- monoclinic AlSiTe3 [C2/m], at the lattice parameters of InSiTe3: rVV10 lowest zone-center optical phonon frequency (negative if imaginary) 55.10 cm^-1
- rock-salt GaP [Fm-3m]: SG4 (remark: without LO-TO splitting) highest Γ-point phonon frequency 176 cm^-1 [observed: GaP (F-43m): highest zone-centre phonon 366 cm⁻¹ (300 K, infrared reflectivity)]
- tetragonal Nb2Ta2GeSi [P4mm]: HSE06 (remark: without LO-TO splitting) highest Γ-point phonon frequency 407 cm^-1
- rhombohedral Rh4SbAs3Se4 [R3]: r2SCAN theoretical energy gap 0.89 eV
- tetragonal Al2SiTe [I-42d]: r2SCAN theoretical minimum vertical band gap 1.287 eV
- cubic Mg3NSb [Pm-3m]: SCAN atomic volume 16.3 Å^3/atom
- triclinic Hg2Ag2P2Se5S3 [P1]: PBEsol speed of sound (longitudinal, polycrystalline) 3.095 km s⁻¹, polycrystalline transverse sound velocity 1.667 km s⁻¹, elastic-constant Debye temperature T_D 194.7 K
- rhombohedral TiGa3InSb5 [R3m], at the lattice parameters of InGa3AlSb5: HISS (remark: doubtful: the run may have ended in a false, metastable or unconverged electronic or spin state) theoretical energy gap 0.00 eV
- cubic MnPt [Pm-3m]: r²SCAN-L (remark: not the ground state) atomic volume 15.3 Å^3/atom [observed: MnPt (P4/mmm): volume 14.66 Å³/atom (diffraction)]
- tetragonal Sn2Mn2Ca [I4/mmm], at the lattice parameters of BaMn2Sn2: HSE06 magnetic moment per atom 0.00 Bohr magnetons per atom
- Ti5S2Se6Te2 [P3m1]: PET-OMat-S (machine-learned potential) (remark: doubtful: it includes the strain energy of another functional's geometry) formation energy -1.06 eV atom⁻¹
- tetragonal InWZr2 [P4/mmm]: PBEsol (remark: without LO-TO splitting) highest Γ-point phonon frequency 221 cm^-1
- monoclinic GeO2 [C2/m]: r²SCAN+D3(BJ) (remark: doubtful: it includes the strain energy of another functional's geometry) formation energy -1.82 eV atom⁻¹ [observed: GeO2 (hexagonal, P3121): formation enthalpy -551 kJ/mol (298 K)]
- orthorhombic HgZn3La2Mg4 [Amm2]: PBEsol atomic volume 22.9 Å^3/atom
- tetragonal KRb2TeH [P4/mmm], [100] axis strained by +3%, remaining dimensions unchanged: r²SCAN+D3(BJ)-ATM total energy per atom referenced to zero strain 3.208 meV per atom, uniaxial stress (tension positive) 1.004 GPa
- tetragonal BaFr2Cl4 [I4/mmm], at the lattice parameters of Fr2PbCl4: BLYP+SOC (remark: without LO-TO splitting) highest Γ-point phonon frequency 255 cm^-1